Calculated properties

tetragonal chromium vanadium hafnium nitride CrVHfN₃ (space group I4mm, #107) / WC (remark: doubtful: it includes the strain energy of another functional's geometry) / formation energy -1.14 eV per atom
cubic Mo₂Al intermetallic (space group Fm-3m, #225) / SevenNet-l3i5 (machine-learned potential) (remark: without LO-TO splitting) / ω_max(Γ) 365 cm-1
trigonal In₂Ti₄CN (space group P-3m1, #164), -1.5% strain applied along the [11-20] axis / MACE-MPA-0 (machine-learned potential) / strain-induced change in total energy 2.341 meV atom⁻¹ / uniaxial tensile stress (negative in compression) -3.383 GPa
trigonal indium scandium aluminum nitride InSc₂AlN₄ (space group P3m1, #156) / MACE-MPA-0 (machine-learned potential) / average volume per atom 13.9 Å3/atom
orthorhombic ordered W₀.₅Mo₀.₅Se₂ (space group Pmmn, #59), +0.5% strain applied along the [010] axis / PBE+D3(BJ) / frequency of the lowest Γ-point optical mode (negative values denote imaginary frequencies) 26.96 cm-1
tetragonal platinum thallium silicide Pt₅TlSi (space group P4/mmm, #123), under biaxial strain of +0.75% in the (001) plane / DFT-PBE / average DOS within approximately ±0.2 eV of the Fermi level 0.487 states/eV per atom
fcc elemental erbium / PET-OMat-S (machine-learned potential) (remark: not the ground state) / average volume per atom 30.4 Å3/atom [experiment: Er (P63/mmc): volume 30.50 Å³/atom (43 K, diffraction)]
WSbO5 (space group Pnma) / PET-MAD-S 1.6 (machine-learned potential) (remark: without LO-TO splitting) / ω_max(Γ) 913 cm-1
tetragonal barium metatitanate (BaTiO₃) (space group I4/m, #87), under biaxial strain of -2% in the (001) plane / DFT-PBE / reciprocal of the direction-averaged inverse hole effective mass 2.242 mₑ / strain-induced change in total energy 4.402 meV atom⁻¹ / mean in-plane stress (negative in compression) -2.107 GPa
CuCl2, sheet, -3% uniaxial strain in its plane, at right angles to a shortest lattice vector / DFT-PBE / length of lattice vector b 7.445 Å / mean distance to the closest neighbouring atom 2.279 Å / thickness t measured between outermost atomic centres 2.778 Å / shortest Cu–X distance (X in the first shell) 2.279 Å / maximum first-shell bond length around copper 2.279 Å / in-plane transverse strain 0.110 %
rhombohedral SnGe₄Se₃Te₂ (space group R3m, #160) / PET-OMAD-S (machine-learned potential) / elastic stiffness constant C44 31.48 GPa / Poisson's ratio from the Hill-averaged bulk and shear moduli 0.267 / speed of sound (longitudinal, polycrystalline) 3.419 km s⁻¹ / transverse elastic wave velocity in the polycrystal 1.929 km s⁻¹ / Debye temperature derived from elastic moduli 220.1 K
trigonal ordered GaP₀.₅Sb₀.₅ (space group P3m1, #156) / PET-OMat-S (machine-learned potential) / frequency of the lowest Γ-point optical mode (negative values denote imaginary frequencies) 50.10 cm-1
trigonal MgPbSeTe (space group P3m1, #156) / PW91 / calculated smallest direct gap 1.913 eV
ScInGa2O6 (space group P-3m1), +2% biaxial strain in the (0001) plane / DFT-PBEsol / strain-induced change in total energy 7.391 meV atom⁻¹ / mean in-plane stress (negative in compression) 5.230 GPa
2H-gallium monosulfide, under biaxial strain of +3% in the (0001) plane / PBE+D3(BJ) / strain-induced change in total energy 14.51 meV atom⁻¹ / mean in-plane stress (negative in compression) 3.572 GPa
orthorhombic yttrium scandium indium nitride YScInN₃ (space group Imm2, #44) / PET-OMat-S (machine-learned potential) / bulk modulus B0 161 GPa
monoclinic La₂MnRhAl₂ intermetallic (space group P2₁/m, #11) / DFT-PBE / largest atomic spin magnetic moment 3.040 μ_B
trigonal AlGaNAs (space group P3m1, #156), under biaxial strain of -1% in the (0001) plane / DFT-PBE / lattice strain Δd/d0 of the (0001) planes 0.547 %
W₃S₅Se, atomically thin sheet, uniaxial Δa/a0 = +1.5%, with a the shortest lattice vector / HSE06@PBE (remark: doubtful) / E_vac − E_VBM 5.67 eV
orthorhombic NaGe₃P₃ (space group Pmc2₁, #26), -3% equibiaxial strain in (001), other strain components zero / HSE03 / calculated smallest direct gap 2.095 eV
Si2CGe (space group R3m) / PET-OMAD-S (machine-learned potential) / average volume per atom 15.0 Å3/atom
orthorhombic vanadium tungsten oxide VWO₅ (space group Amm2, #38) / DFT-PBEsol / lattice constant a 3.723 Å / length of lattice vector b 3.753 Å / c lattice constant 12.47 Å / crystallographic density Dx 6.002 g cm⁻³ / mean distance to the closest neighbouring atom 1.869 Å
rhombohedral thallium bismuth disulfide (TlBiS₂) (space group R-3m, #166), -3.6% strain applied along the [11-20] axis / DFT (LDA) (remark: without LO-TO splitting) / ω_max(Γ) 247 cm-1
cubic TaRu₂ intermetallic (space group Fd-3m, #227) / DFT-PBEsol / formation energy -0.04 eV per atom
monoclinic ordered Sn₀.₂₅Si₀.₂₅Ge₀.₅ (space group Pm, #6), under biaxial strain of +0.75% in the (100) plane / DFT-r2SCAN / lattice constant a 7.120 Å / length of lattice vector b 4.153 Å / c lattice constant 10.19 Å / crystallographic density Dx 4.830 g cm⁻³ / mean distance to the closest neighbouring atom 2.466 Å / shortest Sn–X distance (X in the first shell) 2.576 Å
In4GaP2As3 (space group Imm2), +3% biaxial strain in the (100) plane, other dimensions held / DFT-PBE / calculated electronic band gap 0.00 eV
eta2-AlCu (space group C2/m) / DFT-PBE / average DOS within approximately ±0.2 eV of the Fermi level 0.194 states/eV per atom
trigonal yttrium lutetium aluminum oxide YLuAl₂O₆ (space group P-3m1, #164), uniaxial [0001] strain of +3.6%, laterally clamped / HSE06@PBE / calculated smallest direct gap 5.521 eV
trigonal TiSeTe (space group P3m1, #156) / PBE+D3(BJ) / average DOS within approximately ±0.2 eV of the Fermi level 0.424 states/eV per atom / Hill shear modulus 26.87 GPa / polycrystalline Young's modulus (Hill) 65.63 GPa / elastic stiffness constant C11 96.64 GPa / elastic stiffness constant C12 24.92 GPa / elastic stiffness constant C13 17.28 GPa
tetragonal strontium lead titanium oxide Sr₂PbTiO₆ (space group I4/m, #87) / DFT-PBEsol / crystallographic density Dx 6.657 g cm⁻³ / mean distance to the closest neighbouring atom 2.094 Å / lattice constant a 5.651 Å / c lattice constant 8.223 Å / minimum nearest-neighbour distance for Pb 2.154 Å
trigonal MgPbLi₂P₂O₈ (space group P-3, #147) / DFT-PBE / crystallographic density Dx 4.640 g cm⁻³ / mean distance to the closest neighbouring atom 1.742 Å / lattice constant a 5.053 Å / c lattice constant 7.046 Å / average distance from the Pb site to its 12 nearest neighbors 2.853 Å
2H-CuInO2 (space group P63/mmc), -0.8% biaxial strain in the (11-20) plane / DFT-PBEsol / strain-induced change in total energy 1.628 meV atom⁻¹ / mean in-plane stress (negative in compression) -2.189 GPa